Formula & Space group & Case & Functional & Volume [Å³ per atom] & experimental value \\
\hline
tetragonal strontium titanate & - & -1.5% strain applied along the [001] axis & GGA-PBEsol & 12 & unstrained SrTiO3 (I4/mcm): volume 11.84 Å³/atom (diffraction) \\
HfZr2N3 & P-3m1 & - & PET-OMat-S (machine-learned potential) & 12 & - \\
rhombohedral ordered ZnS$_{0.5}$Se$_{0.5}$ & R3m & - & PW91 & 22 & - \\
HfO2 & P42/nmc & - & GGA-PBE & 11 & HfO2 (P21/c): volume 11.53 Å³/atom (diffraction) \\
cubic ordered Sn$_{0.5}$Si$_{0.5}$S$_2$ & F$\bar{4}$3m & - & MACE-MPA-0 (machine-learned potential) & 51 & - \\
monoclinic HgMnS$_2$ (mercury manganese sulfide) & Cm & (001)-plane biaxial strain: -2.4% & MACE-MPA-0 (machine-learned potential) & 24 & - \\
monoclinic Cd$_3$Se$_3$O$_{10}$ & P2$_1$ & - & MACE-MPA-0+D3(BJ) (machine-learned potential) & 15 & volume 14.24 Å³/atom (293 K, diffraction) \\
cubic perovskite lead metastannate & Pm$\bar{3}$m & P = 9 GPa & PET-OMat-S (machine-learned potential) & 13 & PbSnO3 (Fd-3m) at ambient pressure: volume 15.39 Å³/atom (diffraction) \\